Comparing methods with experiment: melting point

CaAg (Cmcm): calculated: DFT-PBEsol 906.2 K; DFT-r2SCAN 904.8 K | measured: 939 K; 938 K (Congruent melting point)
stannite-type Cu2HgGeS4: calculated: DFT-PBEsol 962.8 K | measured: 907 °C, or 1180 K (congruent); 936 °C, or 1209 K (congruent)
NiAs-type PtSb (P63/mmc): calculated: DFT-PBEsol 1212 K | measured: 1319 K (incongruent)
Mg2Si (Fm-3m): calculated: DFT-r2SCAN 1411 K | measured: 1102 °C, or 1375 K (cubic); 1087 °C, or 1360 K; 1085 °C, or 1358 K (antifluorite); 1100 °C, or 1373 K (congruent)
rock-salt RbCl: calculated: DFT-r2SCAN 899.8 K | measured: 995 K
chalcopyrite LiGaTe2: calculated: DFT-r2SCAN 912.3 K | measured: 940 K (conventional and high-speed thermal analysis with static tensimetry)
bcc Mo: calculated: DFT-PBEsol 2788 K; DFT-r2SCAN 2844 K | measured: 2896 K (bcc); 2610 °C, or 2883 K (>99% pure)
tetragonal Mo5Si3 (I4/mcm): calculated: PET-MAD corrected by r2SCAN, by thermodynamic integration 2445 K | measured: 2160 °C, or 2433 K (D8m); 2453 K; 2190 °C, or 2463 K (D8m, W5Si3 type)
B2 NiGa (Pm-3m): calculated: DFT-r2SCAN 1285 K | measured: 1493 K (β, congruent)
LaAl4 (I4/mmm): calculated: DFT-r2SCAN 1400 K | measured: 1222 °C, or 1495 K (β, incongruent)
HfIr3 (Pm-3m): calculated: DFT-r2SCAN 2586 K | measured: 2470 °C, or 2743 K (L1_2)
cubic AlP: calculated: DFT-r2SCAN 2233 K | measured: 2550 °C, or 2823 K (cubic)
hexagonal ReB2 (P63/mmc): calculated: DFT-r2SCAN 2552 K | measured: 2400 °C, or 2673 K; 2670 K (roughly, by thermal analysis)
rock-salt AgCl: calculated: DFT-r2SCAN 503.9 K | measured: 455 °C, or 728 K (approximate); 729 K; 724 K
zinc-blende BP (F-43m): calculated: DFT-r2SCAN 2501 K | measured: 2530 °C, or 2803 K
tiemannite (HgSe): calculated: DFT-r2SCAN 903 K | measured: 799 °C, or 1072 K; 1070 K (sphalerite); 798 °C, or 1071 K (zincblende)